Computed values

| Compound | Symmetry | System | expt. | Method | Remark | Result |
|---|---|---|---|---|---|---|
| Nb3Mo3Al2C4 | P3m1 | - | - | HSE06 hybrid DFT | doubtful: it includes the strain energy of another functional's geometry | formation energy -0.30 eV per atom |
| monoclinic Ni₁₀SnMn | C2/m | - | - | HSEsol | - | net magnetic moment 0.93 μB per atom |
| GaB3Sb2As2 | Cm | -2% uniaxial strain along [010] | - | GGA-PBEsol | without LO-TO splitting | highest zone-center phonon frequency 629 cm⁻¹ |
| orthorhombic SnV₃O₈ | Immm | - | - | HSEsol | - | net magnetic moment 0.25 μB per atom |
| tetragonal Ni₅MnPtFe | P4/mmm | - | - | HSE06 hybrid DFT | - | net magnetic moment 1.44 μB per atom |
| Mg5ZnO6 | P-3m1 | +2.25% biaxial strain in the (0001) plane | - | r2SCAN meta-GGA | - | theoretical band gap 4.10 eV |
| Ga8P7As | R3m | on the lattice of Al8P7As | - | r2SCAN meta-GGA | - | mean distance to the nearest neighbour 2.375 Å; mean distance from the Ga site to its 4 nearest neighbours 2.383 Å |
| tetragonal SrCs₂F₄ | I4/mmm | -0.5% biaxial strain in the (001) plane | - | PBEsol+D3(BJ) | without LO-TO splitting | highest zone-center phonon frequency 454 cm⁻¹ |
| tetragonal AlGa₂PAs₂ | I4̄m2 | at 0.5 GPa | - | GGA-PBEsol | - | lowest optical phonon at the zone centre (negative if imaginary) 76.44 cm⁻¹; mean lattice thermal conductivity at 300 K 36.17 W/(m K); lattice thermal conductivity across the c axis at 300 K 39.90 W/(m K); mean lattice thermal conductivity at 300 K with a single isotope of each element 36.98 W/(m K) |
| Ni2Co3 | I4/mmm | - | - | PBEsol+DMFT | - | largest lasting moment of a d shell in the paramagnet 1.301 μB; largest instantaneous moment of a d shell 1.740 μB; mass enhancement of the quasiparticles 3.566 |
| rock-salt ZnO | - | - | density = 6.91 g/cm³ (rock salt), a = 4.28 Å (rock salt, high-pressure allotrope) | r2SCAN meta-GGA | - | density 6.902 g/cm³; mean distance to the nearest neighbour 2.139 Å; lattice constant a 4.278 Å; mean distance from Zn to its 6 nearest neighbours 2.139 Å |
| Ruddlesden-Popper TiSr₂O₄ | I4/mmm | - | static permittivity = 37.4 (Ruddlesden-Popper n=1, ceramic, 300 K, dielectric measurement) | r2SCAN meta-GGA | - | static dielectric constant 59.1 |
| rhombohedral Ge₂Si₃C₂ | R3m | at 2 GPa | - | optB86b-vdW | - | density of states within about 0.4 eV of the Fermi level 0.152 states/eV per atom |
| Cs3Bi2Br9 | P-3m1 | +3% biaxial strain in the (0001) plane | - | r2SCAN meta-GGA | - | energy relative to the unstrained cell 4.150 meV/atom; mean in-plane stress, positive in tension 0.512 GPa |
| trigonal Al₅InAsSb₅ | P3m1 | +1.5% biaxial strain in the (11-20) plane | - | DFT-LDA | - | energy relative to the unstrained cell 4.569 meV/atom; mean in-plane stress, positive in tension 1.708 GPa |
| tetragonal MnCuYGe₂ | I4̄m2 | +1.5% uniaxial strain along [110], other dimensions held | - | r2SCAN meta-GGA | without LO-TO splitting | highest zone-center phonon frequency 255 cm⁻¹ |
| orthorhombic Co₂Mo | Immm | +2% biaxial strain in the (001) plane | - | GGA-PBEsol | - | density of states within about 0.2 eV of the Fermi level 1.319 states/eV per atom; mean Fermi velocity 2.752 10⁵ m/s; spin polarisation near the Fermi level -38.28 %; largest spin moment on one atom 0.668 μB; energy relative to the unstrained cell 13.85 meV/atom; mean in-plane stress, positive in tension 9.128 GPa |
| PtNiSi | F-43m | - | - | GGA-PBEsol | - | formation energy -0.62 eV per atom |
| orthorhombic InBPSb | Pmm2 | - | - | r2SCAN meta-GGA | - | density of states within about 0.2 eV of the Fermi level 0.203 states/eV per atom |
| trigonal GaSnLiF₆ | P312 | - | - | r2SCAN meta-GGA | - | mean electron effective mass 0.64 electron masses |
| cubic InRhMn₂ | F4̄3m | - | - | GGA-PBEsol | not the ground state; without LO-TO splitting | highest zone-center phonon frequency 234 cm⁻¹ |
| rhombohedral ZnK₄Sb₂ | R3̄m | - | - | DD-RSH-CAM | - | theoretical band gap 1.99 eV |
| rhombohedral AlGa₅InSb₇ | R3m | - | - | HISS | - | theoretical band gap 0.92 eV |
| rhombohedral CuLuO₂ | R3̄m | - | - | r2SCAN meta-GGA | - | formation energy -2.60 eV per atom |
| tetragonal ZnLaGe₃ | I4̄m2 | - | - | MACE-MPA-0 (machine-learned potential) | doubtful: it relaxed to a cell whose proportions differ from the given one's by over 8% | elastic constant C11 67.77 GPa; elastic constant C12 57.11 GPa; elastic constant C13 61.68 GPa; elastic constant C33 84.43 GPa; elastic constant C44 -31.17 GPa |
| Ru2Al3 | I4/mmm | -1% uniaxial strain along [100] | - | PBEsol+DMFT | - | largest lasting moment of a d shell in the paramagnet 0.061 μB; largest instantaneous moment of a d shell 1.361 μB; mass enhancement of the quasiparticles 1.079 |
| tetragonal HgNa₂Se₂ | I4/mmm | - | - | MN15 | - | theoretical band gap 3.21 eV |
| cubic RbCs₂AsF₆ | Fm3̄m | +0.8% uniaxial strain along [110] | - | mBEEF | - | energy relative to the unstrained cell 0.096 meV/atom; uniaxial stress, positive in tension 0.231 GPa |
| CuSiSO2 | Pmc21 | at 1 GPa | - | r2SCAN+D3(BJ) | doubtful: the k-mesh, or the interpolation on it, may be too coarse | largest spin moment on one atom 0.272 μB |
| cubic ordered CaTe₀.₂₅Se₀.₇₅ | Pm3̄m | - | - | AM05 | - | formation energy -1.89 eV per atom |
| monoclinic BaP | C2/m | - | - | SG4 | - | theoretical band gap 0.00 eV |
| monoclinic Pt₃NiNb₂ | C2 | - | - | r2SCAN meta-GGA | - | density of states within about 0.4 eV of the Fermi level 0.607 states/eV per atom; shear modulus (Hill average) 99.78 GPa; Young's modulus (Hill average) 264.3 GPa; highest zone-centre vibration of the computed cell 260.0 cm⁻¹; Poisson's ratio (Hill average) 0.324; longitudinal speed of sound in a polycrystal 5.036 km/s |